Benchmark for C2H7ClN4O4S (P-1)

### Volume
| source | value | notes |
|---|---|---|
| optPBE-vdW | 10.7 Å³/atom | calculated |
| r2SCAN+rVV10 | 10.17 Å³/atom | calculated |
| HSE06+D3 | 10.57 Å³/atom | calculated |
| r2SCAN+D3(BJ) | 10.32 Å³/atom | calculated |
| MACE-MPA-0+D3(BJ) (machine-learned potential) | 11.42 Å³/atom | calculated |
| rVV10 | 10.42 Å³/atom | calculated |
| expt. | 11.04 Å³/atom | 295 K, diffraction |